We ran r2SCAN+rVV10 on CoPt3GeSi3 [Pm] (+1% biaxial strain in the (010) plane) and found that its density of states within about 0.2 eV of the Fermi level is 0.271 states/eV per atom, its energy relative to the unstrained cell is 2.348 meV/atom and its mean in-plane stress, positive in tension is 2.664 GPa.
We ran RPBE on strontium hafnate (SrHfO$_3$) [R3m, rhombohedral] and found that its volume is 14.7 Å³/atom.
We ran rVV10 on SrSnO$_2$ [Cmc2$_1$, orthorhombic] and found that its mean electron effective mass is 0.35 m_e.
When ordered Sn$_{0.5}$Ge$_{0.25}$Si$_{0.25}$ [P$\bar{4}$m2, tetragonal] (+1% (001) biaxial strain, out-of-plane dimension fixed) is calculated with DFT (PBEsol) (remark: without LO-TO splitting), the highest zone-center phonon frequency is 324 cm-1.
We ran PET-OMat-S (machine-learned potential) on NbSi$_4$C$_5$ [R3m, rhombohedral] (remark: without LO-TO splitting) and found that its highest zone-center phonon frequency is 843 cm-1.
When ScGaAl$_2$N$_4$ [Pm, monoclinic] is calculated with DFT (PBEsol), the mean distance from the Sc site to its 4 nearest neighbours is 2.054 Å.
We ran r2SCAN meta-GGA on Ba2TiTaO6 [P4/mmm] (-2% biaxial strain in the (110) plane) and found that its density of states within about 0.2 eV of the Fermi level is 0.218 states/eV per atom.
When KScTi$_2$O$_6$ [Amm2, orthorhombic] is calculated with DFT (PBEsol), the hole mass (harmonic mean over directions) is 1.619 m_e.
We ran PBE+D3(BJ) on romarchite (tin monoxide) ((001) plane strained biaxially by -2.25%) and found that its volume is 17.0 Å³/atom. Experiment gives unstrained SnO (P4/nmm) a volume of 18.13 Å³/atom (296 K, diffraction).
We ran DFT (PBEsol) on Sn$_2$Ge$_2$SeS$_2$Te [Pm, monoclinic] (22% unlike-species pairs, Pm ordering) and found that its energy relative to the Pm order with 67% unlike pairs is -2.358 meV/atom.
When MoSSe [P$\bar{3}$m1, trigonal] is calculated with GW (G₀W₀@LDA) (remark: doubtful), the theoretical band gap is 1.09 eV. Measurements on MoSSe (P3m1) find an optical gap of 1.68 eV (film, 1 layer, photoluminescence).
When Si$_3$GeSn$_2$ [I$\bar{4}$m2, tetragonal] (external pressure of 2 GPa) is calculated with GFN1-xTB (tight binding), the volume is 25.1 Å³/atom.